Simulation summary

At the DFT (PBE) level, tetragonal Eu2TiO3Br (P4/nmm) shows an average volume per atom of 17.9 Å³/atom.
According to r2SCAN meta-GGA, K4HgO3 (C2/m) has a magnetization M of 0.00 μ_B/atom.
According to r2SCAN meta-GGA, monoclinic Cr2O5 (dichromium pentoxide) (C2/c) has a maximum on-site magnetic moment of 1.64 μ_B, a volume magnetization μ_0M of 0.00 T, an absolute spin polarisation at the Fermi level of 0.0 % and an energetic preference for ferromagnetism over the lowest-lying alternative ordering of -8.1 meV per magnetic atom.
According to HSE06 hybrid DFT, rhombohedral LiLu2SbO6 (R3) has a calculated energy gap of 5.32 eV.
According to r²SCAN+rVV10, orthorhombic BaMnF4 (barium manganese fluoride) (Cmc21) has an average volume per atom of 15.5 Å³/atom. In the lab, it shows a volume of 16.13 Å³/atom (296 K, diffraction).
According to r2SCAN meta-GGA, tetragonal NiBe7C2 (I4/mmm) has a bulk elastic modulus of 185 GPa.
At the HSE06 hybrid DFT level, triclinic Li2Mg(CO3)2 (P-1) shows a calculated minimum direct band gap of 7.67 eV, a density ρ of 2.53 g/cm^3 and an energy relative to competing phases of 15 meV/atom.
At the r2SCAN meta-GGA level, double perovskite Ba2ZnReO6 shows an E_f of -2.40 eV atom⁻¹.
At the r2SCAN meta-GGA level, monoclinic KSiBO4 (C2) shows an electronic dielectric permittivity ε_el (r2SCAN meta-GGA) of 2.51.
According to HSE06+D3, tetragonal Ag2HgSiSe4 (I-42m) has an average volume per atom of 24.7 Å³/atom.
According to DFT (PBE), orthorhombic ScCuSi (Pnma) has an average volume per atom of 15.8 Å³/atom.
At the r²SCAN+rVV10 level, hexagonal RbCoBr3 (P63/mmc) shows an average volume per atom of 28.6 Å³/atom.
At the DFT (PBE) level, NbNiB2 (Pnma) (no spin) shows an average volume per atom of 10.0 Å³/atom.
According to r²SCAN+U, orthorhombic FeMoO4 (iron(II) molybdate) (Cmmm) has a density ρ of 5.50 g/cm^3 and an energy relative to competing phases of -1 meV/atom. Measurements on FeMoO4 (β (MnMoO4 type, monoclinic), C2/m) find a density of 4.368 g/cm³ (X-ray density).
According to r2SCAN meta-GGA, tetragonal Tl2CdSnS4 (I-42m) has an E_f of -0.58 eV atom⁻¹.
According to r2SCAN meta-GGA, Hf4Rh5Sn4 (P-43m) has a maximum on-site magnetic moment of 0.38 μ_B, a volume magnetization μ_0M of 0.04 T, an absolute spin polarisation at the Fermi level of 7 % and an energetic preference for ferromagnetism over the lowest-lying alternative ordering of 6 meV per magnetic atom.
According to r²SCAN+rVV10, monoclinic PtBrCl (Cm) has an average volume per atom of 24.6 Å³/atom.
At the DFT (PBE) level, hexagonal CsNb3Sb5 (P6/mmm) shows a density ρ of 5.97 g/cm^3, an energy relative to competing phases of 24 meV/atom, a cohesive energy per atom of 4.21 eV atom⁻¹ and a density of states at the Fermi level of 0.49 per eV per atom.
At the DFT (PBE) level, monoclinic NpOsPt (Cm) shows an E_f of -0.26 eV atom⁻¹.
According to DFT (PBE), monoclinic CuSe2S7 (C2) (NSP calculation) has a density ρ of 2.08 g/cm^3 and a cohesive energy per atom of 2.99 eV atom⁻¹.
At the r²SCANh level, rhombohedral K6Ca(NO3)8 (R3m) shows an E_f of -1.03 eV atom⁻¹.
According to r²SCAN with spin-orbit coupling, Li4ScMgBi3 (C2221) has a spin splitting at the top of the valence band with the r2SCAN meta-GGA of 3 meV, an α_R (VBM, r2SCAN) of 0.10 eV Å, a proportion of spin along one axis at the top of the valence band (r2SCAN meta-GGA) of 94 %, an overall proportion of VBM spin polarization along one axis from r2SCAN of 59 % and a r²SCAN spin-splitting energy ΔE at the CBM of 4 meV.
At the DFT (PBE) level, monoclinic LiBeN (P21/c) shows a calculated minimum direct band gap of 2.05 eV.
At the HSE06 hybrid DFT level, rock-salt silver(I) iodide shows a calculated minimum direct band gap of 3.55 eV. In experiments on AgI (P63mc), the band gap is 2.8 eV.
At the r²SCAN+rVV10 level, BeHPO4·6H2O (P1) shows a density ρ of 1.81 g/cm^3 and a cohesive energy per atom of 4.06 eV atom⁻¹.
At the r2SCAN meta-GGA level, tetragonal La2Fe3Co3Ge2 (P-4m2) shows an average volume per atom of 17.0 Å³/atom.
According to r²SCAN+rVV10, rhombohedral KVF6 (potassium hexafluorovanadate(V)) (R-3) has an E_f of -3.12 eV atom⁻¹.
At the r2SCAN meta-GGA level, orthorhombic WCrB2 (Amm2) shows an average volume per atom of 9.5 Å³/atom.
At the r2SCAN meta-GGA level, trigonal LiPt3Al5Sn (P3m1) shows an average volume per atom of 16.9 Å³/atom.
According to derived from diffusion Monte Carlo on cohesion (with LDA's fixed nodes, against r²SCAN+rVV10), monoclinic AsSeI (C2) has a cohesive-energy reduction from diffusion quantum Monte Carlo of 0.20 eV atom⁻¹.
According to r2SCAN meta-GGA, rhombohedral Li2Rh5Zn2Ga (R-3m) has a density ρ of 9.37 g/cm^3, an energy relative to competing phases of 40 meV/atom, a cohesive energy per atom of 4.00 eV atom⁻¹ and a density of states at the Fermi level of 0.73 per eV per atom.
At the r²SCAN+rVV10 level, monoclinic Te2Cl (ditellurium chloride) (C2/m) shows a calculated minimum direct band gap of 0.81 eV.